Calculated properties

| crystal | space group | case | method | remark | result | expt. |
|---|---|---|---|---|---|---|
| monoclinic B3 Ba6 Bi1 S12 | P21/c | - | optB88-vdW | - | volume 26 Å³ per atom | volume 25.68 Å³/atom (293 K, diffraction) |
| monoclinic Mo4 O15 Y2 | P21/c | on the r2SCAN structure | evGW0 | - | computed band gap 6.1 eV | band gap 3.5 eV (monoclinic, powder, UV-vis diffuse reflectance) |
| europium iron garnet (Eu3Fe5O12) | - | - | BLYP | - | lattice constant a 12.707 Å | a = 12.497 Å (diffraction) |
| hübnerite (MnWO4) | - | - | r2SCAN+D3 | D3 may have made this false; with HSE06's ε∞ | highest phonon at Γ with LO-TO splitting 881 cm⁻¹ | - |